Relaxed structures from a DFT study of As on O's site in SiO2 (P3221)

They can include metastable forms and reference structures, such as a clean host or a free molecule. Learned potentials proposed many of the starting structures, and made any amorphous part.

A periodic cell (AsO47Si24, charge +1), relaxed in r2SCAN with forces of up to 0.19 eV/Å left:
72
Lattice="-4.9196 -8.521 0 -9.8392 0 0 0 0 -10.8317" pbc="T T T"
Si -6.108 -2.105 -10.815
O -11.999 -6.053 -10.316
O -7.028 -6.105 -10.317
O -4.615 -1.871 -10.263
O -9.449 -1.802 -10.113
O -2.098 -2.502 -9.808
O -9.52 -6.692 -9.698
O -4.58 -6.75 -9.623
O -7.013 -2.65 -9.563
Si -6.095 -6.65 -9.116
Si -11.011 -6.484 -9.113
Si -3.542 -2.301 -9.147
Si -8.465 -2.277 -8.938
O -6.564 -8.004 -8.383
O -11.492 -7.853 -8.412
O -3.988 -3.698 -8.437
O -8.969 -3.659 -8.227
O -11.017 -5.308 -8.003
O -3.515 -1.19 -7.981
O -8.339 -1.151 -7.793
As -6.778 -5.125 -7.479
Si -12.41 -8.425 -7.213
Si -10.099 -4.269 -7.201
Si -2.659 -0.06 -7.247
Si -4.822 -3.962 -7.088
O -13.408 -7.277 -6.66
O -8.589 -7.463 -6.641
O -11.002 -3.076 -6.625
O -5.461 -2.609 -6.528
O -9.342 -5.013 -5.981
O -4.028 -4.798 -5.974
O -1.763 -0.614 -6.029
O -6.571 -0.353 -5.955
Si -8.671 -6.379 -5.434
Si -13.429 -6.256 -5.405
Si -1.219 -2.001 -5.41
Si -5.958 -1.691 -5.3
O -7.115 -6.11 -4.967
O -9.589 -1.779 -4.796
O -11.986 -6.122 -4.724
O -7.075 -2.455 -4.415
O -4.641 -1.409 -4.427
O -4.667 -6.77 -4.322
O -2.241 -2.543 -4.287
O -9.521 -6.88 -4.171
Si -6.138 -6.559 -3.711
Si -8.515 -2.283 -3.696
Si -10.984 -6.579 -3.539
Si -3.614 -2.244 -3.494
O -6.671 -7.93 -3.055
O -8.972 -3.708 -3.093
O -4.248 -3.648 -3.018
O -11.492 -7.93 -2.833
O -6.124 -5.411 -2.578
O -10.9 -5.381 -2.462
O -8.449 -1.205 -2.495
O -3.35 -1.332 -2.2
Si -5.176 -4.309 -1.871
Si -9.906 -4.248 -1.887
Si -7.572 -0.076 -1.756
Si -2.517 -0.031 -1.767
O -10.751 -3.031 -1.252
O -13.482 -7.478 -1.151
O -8.464 -7.461 -1.17
O -6.116 -3.195 -1.175
O -4.238 -4.963 -0.727
O -8.981 -4.887 -0.723
O -1.458 -0.51 -0.631
O -6.713 -0.722 -0.544
Si -8.531 -6.284 -0.076
Si -3.649 -6.299 -0.05
Si -10.861 -1.96 -0.052
